Computed values

## TaZn2 (Cmmm), +1.6% uniaxial strain along [001]
DFT (PBEsol) results
atomic volume: 15.1 Å^3/atom

## SnO, ultrathin sheet, with the lattice vectors of PbO
DFT (PBE) results
m<sub>e</sub>*: 0.51 m0

## CdMnO3 (I4/mcm)
DFT (PBEsol) results
formation enthalpy: -1.43 eV/atom

## CaAl<sub>2</sub>ZrO<sub>6</sub> (#155)
DFT (PBE) results
m<sub>e</sub>*: 1.51 m0

## Mo3C (Pnma)
PET-OMat-S (machine-learned potential) results
atomic volume: 12.9 Å^3/atom

## In4AlP5 (R3m), -1% biaxial strain in the (0001) plane
DFT (PBE) results
atomic volume: 24.8 Å^3/atom

## LiRuGa<sub>2</sub> (#225)
DFT (PBEsol) results
formation enthalpy: -0.35 eV/atom

## VPtTe4 (P2/m), -0.8% uniaxial strain along [100]
PBE+D3(BJ) results
longest Te bond length in the first coordination shell: 2.739 Å
avg. transverse strain ε<sub>T</sub>: 0.236 %

## ordered LiTa<sub>0.5</sub>Nb<sub>0.5</sub>O<sub>3</sub> (#148), +2% isotropic strain within the (0001) plane
PET-MAD-S 1.6 (machine-learned potential) results
strain energy: 6.010 meV/atom
direction-averaged in-plane stress σ<sub>ip</sub> (positive for tension): 4.511 GPa

## CuNiF<sub>4</sub> (#65), uniaxial strain ε = -1.5% along [100]
DFT (PBE) results
remark: doubtful
net spin moment: 0.17 Bohr magnetons per atom

## Pb5SSe4 (Immm)
DFT (PBEsol) results
formation enthalpy: -0.54 eV/atom

## HfZrNbN<sub>3</sub> (#11)
revPBE results
electronic density of states near the Fermi level (within about 0.4 eV): 0.337 states/eV per atom

## SnIn<sub>2</sub>S<sub>2</sub>Te<sub>2</sub> (#119)
PET-OMAD-S (machine-learned potential) results
atomic volume: 26.6 Å^3/atom

## TiO2 (P42/nmc), at 8 GPa
DFT (PBEsol) results
unit-cell edge length a: 3.337 Å
lattice constant c: 4.980 Å
volumetric mass density: 4.782 g/cc
average nearest-neighbor distance: 1.887 Å
experiment: TiO2 (phase not stated) at ambient pressure: density 4170 kg/m³, or 4.17 g/cm³ (rhombic form)

## FeCoB (#57), uniaxial strain ε = -0.75% along [001]
DFT (PBE) results
net spin moment: 1.00 Bohr magnetons per atom

## 21R-SiC, +1.6% isotropic strain within the (0001) plane
DFT (r2SCAN) results
m<sub>e</sub>*: 0.43 m0
experiment: unstrained SiC (phase not stated): electron mass 0.6 m_e

## ordered Ge<sub>0.125</sub>Si<sub>0.875</sub> (#160)
GFN1-xTB (tight binding) results
atomic volume: 22.2 Å^3/atom

## ordered Ge<sub>0.75</sub>Si<sub>0.25</sub> (#160), -2.4% isotropic strain within the (11-20) plane
DFT (PBE) results
strain energy: 13.68 meV/atom
direction-averaged in-plane stress σ<sub>ip</sub> (positive for tension): -4.096 GPa

## ordered Hg<sub>0.2</sub>Zn<sub>0.8</sub>Te (#119)
DFT (PBEsol) results
formation enthalpy: -0.35 eV/atom

## VNbO<sub>4</sub> (#119), -1% isotropic strain within the (001) plane
DFT (PBEsol) results
electronic density of states near the Fermi level (within about 0.2 eV): 0.496 states/eV per atom
near-E<sub>F</sub> spin polarization: 88.07 %
highest spin magnetic moment among all atomic sites: 1.650 Bohr magnetons
strain energy: 1.585 meV/atom
direction-averaged in-plane stress σ<sub>ip</sub> (positive for tension): -2.636 GPa

## ordered Na<sub>0.5</sub>Li<sub>0.5</sub>AlO<sub>2</sub> (#12)
revPBE results
calculated E<sub>g</sub>: 5.81 eV

## CdSeMoO<sub>6</sub>, ultrathin sheet, strained +1.5% along both in-plane axes
DFT (PBEsol) results
strain energy: 2.187 meV/atom
average in-plane stress σ<sub>2D</sub> (+ tensile, − compressive): 1.885 N/m

## AlB2-type CrB<sub>2</sub> (#191), at a pressure of 4 GPa
DFT (PBE) results
atomic volume: 7.5 Å^3/atom
experiment: CrB2 (P6/mmm) at ambient pressure: volume 7.82 Å³/atom (diffraction)

## SiO2 (I4/mmm), at 6 GPa
SevenNet-0 (machine-learned potential) results
atomic volume: 17.0 Å^3/atom
experiment: SiO2 (P3121) at ambient pressure: volume 12.56 Å³/atom (diffraction)